Crystal, Space group, System, Theory, Result, measured
Cd3ZnS2Se2, P3m1, -, DFT-r2SCAN, atomic volume 26 Å^3/atom, -
TiRh2Pd, P4/mmm, -, DFT-HSE06, ΔEf -0.7 eV/atom, -
Na2MgHgF6, R3, "ε_[1-100] = -1%, uniaxial", DFT (LDA), atomic volume 13 Å^3/atom, -
AlSb, F-43m, (001)-plane biaxial strain: -1.2%, PET-MAD-S 1.6 (machine-learned potential), Tr(κL)/3 at 300 K 45.12 W/m-K; phonon thermal conductivity κph in the plane normal to c at 300 K 44.08 W/m-K; lattice thermal conductivity in the c direction at 300 K 47.20 W/m-K; isotropic average of the lattice thermal conductivity tensor at 300 K in the absence of isotopic disorder 46.19 W/m-K, "unstrained AlSb (F-43m): thermal conductivity = 56 W/(m K) (300 K); unstrained AlSb (sphalerite, F-43m): thermal conductivity = 60 W/(m K) (300 K); unstrained AlSb (zincblende, F-43m): thermal conductivity = 0.56 W/(cm K), or 56 W/(m K) (300 K)"
Ba2BeN2, I4/mmm, "+1.5% strain along [100], no Poisson relaxation", DFT-r2SCAN, "energy relative to the unstrained structure 1.450 meV per atom; uniaxial stress (+ tensile, − compressive) 1.498 GPa", -
1T-TaS2, -, (0001)-plane biaxial strain: -1.2%, r2SCAN+D3(BJ), strain perpendicular to the (0001) plane 0.518 %, -
ZnSnSe3, R-3, -, DFT-HSE06, computed minimum direct band gap 1.278 eV, -
PdTe5, P2/m, -, WC, density of states within about 0.2 eV of the Fermi energy 0.438 states/eV per atom, -